First-principles data

| Compound | Space group | Case | Theory | Phonon contribution to the basal-plane electrical resistivity at 300 K [μΩ-cm] | c-axis resistivity due to electron-phonon scattering at 300 K [μΩ-cm] | λe-ph | Electron mean free path (EMFP) at 300 K [nm] | observed |
|---|---|---|---|---|---|---|---|---|
| AuNb2 | P4/nmm, tetragonal | - | PBEsol | 29.61 | 28.35 | 0.867 | 4.988 | - |
| In2Ir2Sr | I4/mmm, tetragonal | - | r2SCAN | 21.06 | 12.20 | 0.296 | 10.99 | - |
| Ir2Si3 | P-3m1, trigonal | lattice fixed to that of Co2Si3 | PBEsol | 13.31 | 20.92 | 0.334 | 12.60 | - |
| copper monoxide (CuO) | P42/mmc, tetragonal | - | r2SCAN | 48.02 | 24.02 | 0.466 | 3.494 | - |
| Pd2BaP2 | P4/mmm, tetragonal | - | PBEsol | 17.09 | 47.78 | 0.349 | 10.37 | - |
| SnNbTiHf | P4mm, tetragonal | - | r2SCAN | 32.88 | 40.63 | 0.440 | 4.223 | - |
| PtPd2NiGe2 | P-4m2 | - | r2SCAN | 24.66 | 31.86 | 0.201 | 15.88 | - |
| AlB2-type tantalum diboride | P6/mmm, hexagonal | - | r2SCAN | 12.11 | 11.94 | 1.133 | 5.500 | resistivity 37 μΩ cm (hexagonal), resistivity 14 μΩ cm (295 K, handbook value) |
| Zn2AgLa | R3m, rhombohedral | - | r2SCAN | 51.54 | 224.3 | 1.249 | 2.518 | - |
| AuVHf2 | P4/mmm, tetragonal | lattice fixed to that of Ti2VAu | PBEsol | 21.73 | 23.99 | 0.588 | 3.929 | - |
| Sn2Cu5Au | I4/mmm, tetragonal | lattice fixed to that of AuCu5Ga2 | r2SCAN | 4.547 | 4.887 | 0.230 | 19.80 | - |
| ordered Ti1.5Zr1.5Au | R32, rhombohedral | lattice fixed to that of Ti3Nb3Au2 | PBEsol | 33.06 | 32.65 | 0.424 | 4.437 | - |